First-principles data

wurtzite CdS (space group P63mc), (10-10) surface, 10.7 Å film | PBE0@PBE | calculated band gap Eg 3.08 eV [lab value: bulk CdS (P63mc): band gap 2.42 eV]
Ga4InSb5(11-20) surface (space group R3m, no. 160), 4.5 Å film | DFT-PBE | calculated band gap Eg 0.96 eV
MoSSe (space group C2/m, no. 12), nanosheet, 1 layer | HSE06@PBE | calculated band gap Eg 2.25 eV [lab value: MoSSe (Janus 1H monolayer, P3m1): optical gap 1.75 eV (monolayer, 77 K, photoluminescence)]
W2Sn2S4TeSe3 (space group P3m1, no. 156) | rVV10 | calculated band gap Eg 0.00 eV
bismuth sulfoiodide(010) surface (space group Pnma, no. 62), 6.2 Å film | DFT-r2SCAN | calculated band gap Eg 1.85 eV [lab value: bulk BiSI (Pnma): optical gap 1.64 eV (optical absorption)]
MoSeTe (space group P-3m1), sheet, 2 layers | PBE0@PBE | calculated band gap Eg 1.68 eV
rutile vanadium dioxide | PBE+D2 | calculated band gap Eg 0.00 eV [lab value: VO2 (monoclinic, P21/c): band gap 0.7 eV (low-temperature semiconducting phase)]
In5PAs4 (space group R3m) | DFT-r2SCAN | calculated band gap Eg 0.22 eV